Crystal  Space group  Case  measured  Theory  Remark  Result
tetragonal dimolybdenum nitride  No. 141  -  volume 11.76 Å³/atom (diffraction)  LDA  -  atomic volume 11.6 Å³/atom
orthorhombic LaSeO  No. 64  -  -  HSE06  -  strong-absorption edge at α = 10 × 10⁴ cm⁻¹ 2.903 eV; reflectance (589 nm) 21.92 %; 589 nm refractive index 2.761; optical constant k at λ = 589 nm 0.001; 193 nm refractive index 2.417; optical constant k at λ = 193 nm 1.155
alpha-tellurium(IV) oxide  No. 92  -  band gap 3.58 eV (powder, 295 K, diffuse reflectance)  HSE06  -  calculated bandgap energy 4.17 eV
antiperovskite InTi3N  -  +2.4% equibiaxial strain in (111)  -  PBEsol+U  -  strain energy Es 0.328 meV/atom; half-trace of the in-plane stress tensor (compression negative) 2.166 GPa
In6GaN2Sb5  R3m  -  -  MACE-MPA-0 (machine-learned potential)  -  lowest zone-center optical phonon frequency (negative if imaginary) -172.6 cm^-1
TiSn3SSe7  Pm  -0.8% biaxial strain in the (001) plane  -  r²SCAN+rVV10  -  atomic volume 24.9 Å³/atom
tetragonal PbGe9  No. 119  -  -  PBEsol  -  E_form 0.09 eV atom⁻¹
tetragonal Ga2CuRu4Mn  No. 123  -  -  SCAN  -  net magnetic moment μ 0.12 μB/atom
orthorhombic elemental tin  No. 63  -3% equibiaxial strain in (001)  -  r²SCAN  -  N(E) within ~0.4 eV of EF 0.060 states/eV per atom; strain energy Es 19.68 meV/atom; half-trace of the in-plane stress tensor (compression negative) -2.820 GPa
tetragonal Cu2YAs2Te2O4  No. 139  -  -  r²SCAN+D3(BJ)  -  E_form -1.31 eV atom⁻¹
trigonal RhCoAs2  No. 164  -  -  PET-OMat-S (machine-learned potential)  -  atomic volume 15.1 Å³/atom
tetragonal GaFeMo  No. 107  -  -  RPA@PBEsol  doubtful: it includes the strain energy of another functional's geometry  E_form -0.05 eV atom⁻¹